Computed values

CaPtGe [Imm2], at 1.5 GPa by HSEsol => calculated band gap 0.0 eV
Mg$_3$HgO$_4$ [Imm2] by RS-DDH => calculated band gap 2.7 eV
Hf$_4$SnPN$_2$ [P-6m2] by LDA => calculated band gap 0.0 eV
K$_2$NaInI$_4$ [P2/m], under uniaxial strain of -0.75% in the [010] direction by r2SCAN+rVV10 => calculated band gap 3.0 eV
Nb [Im-3m] by vdW-DF2 => calculated band gap 0.0 eV [lab value: band gap = 0 eV (a metal, no gap)]
MgSnHg2S4 [Cm] by r2SCAN => calculated band gap 0.3 eV
CsInTe2 [I-4m2] by TPSSh => calculated band gap 1.3 eV [lab value: CsInTe2 (I4/mcm): band gap = 2.16 eV]
BaTeSe$_2$ [P4mm], +2% (001) biaxial strain by BEEF-vdW => calculated band gap 0.0 eV
CdZn$_3$O$_4$ [Pmm2] by HSE06 => calculated band gap 1.9 eV [lab value: CdZn3O4 (alloy, P63mc): band gap = 2.46 eV (film, near-band-edge luminescence)]
Hf$_2$CrIn [P4/mmm], +2.4% axial strain along [100] at fixed cross-section by HSE03+SOC => calculated band gap 0.0 eV
Ag$_2$ZrCl$_6$ [R-3], +1% (0001) biaxial strain by LDA => calculated band gap 2.5 eV
ScTiAg4 [P4/mmm] by PBEsol+DMFT => calculated band gap 0.0 eV
ScAlN2 [R3m] by PBEsol => calculated band gap 2.9 eV
LuZnPO [R-3m] by r2SCAN => calculated band gap 1.3 eV
alpha-cadmium diphosphide by r2SCANh => calculated band gap 2.1 eV [lab value: CdP2 (phase not stated): band gap = 2.02 eV]
TiNb$_5$ [P-6m2] by HISS => calculated band gap 0.0 eV
SrAsH [P2$_1$/m] by LAK => calculated band gap 1.1 eV
palladium monogermanide [P2$_1$3], fixed NiGe cell by HSE06 => calculated band gap 0.0 eV
TiAuAl [P-62m] by r2SCAN => calculated band gap 0.0 eV
Ti$_4$In$_3$ [P6/mmm] by HSE12s+SOC => calculated band gap 0.0 eV
Mg3Au2Ag [P4/mmm], on the lattice of Mg3Ir2Ag by BEEF-vdW => calculated band gap 0.0 eV
Sn$_3$SSe$_5$ [R3], +1.2% [1-100]/[11-20] shear strain by HSE06+D3(BJ) => calculated band gap 1.4 eV [lab value: unstrained Sn3SSe5 (alloy, P-3m1): optical gap = 1.41 eV (300 K, piezoreflectance)]
Ga$_3$Al$_2$N$_3$P$_2$ [R3m] by LDA => calculated band gap 0.0 eV
Hf$_2$SnGeO$_8$ [I-4m2] by sX-LDA => calculated band gap 4.8 eV
La2Co4B2SiGe [Amm2] by r2SCAN+rVV10 => calculated band gap 0.0 eV
YNbO4 [C2/m] by optPBE-vdW => calculated band gap 3.3 eV [lab value: YNbO4 (monoclinic fergusonite, C2/c): band gap = 4.55 eV (powder, UV-vis diffuse reflectance)]
NaLi$_5$H$_4$At$_2$ [C222] by optB88-vdW => calculated band gap 3.3 eV
GeCu$_2$O$_4$ [Fddd], +2% (110) biaxial strain by PBEsol+DMFT => calculated band gap 3.5 eV
LaCo$_3$Pd$_2$ [Cmmm], -3% axial strain along [010] at fixed cross-section by r2SCAN+rVV10 => calculated band gap 0.0 eV
CGe$_2$Si$_2$ [R3m] by HSE06 => calculated band gap 0.0 eV
SrPdP [P6$_3$/mmc] by HISS+SOC => calculated band gap 0.0 eV
NbRuSi [P4/nmm] by TPSS => calculated band gap 0.0 eV [lab value: NbRuSi (TiFeSi type, oI36, Ima2): band gap = 0 eV (a metal, no gap)]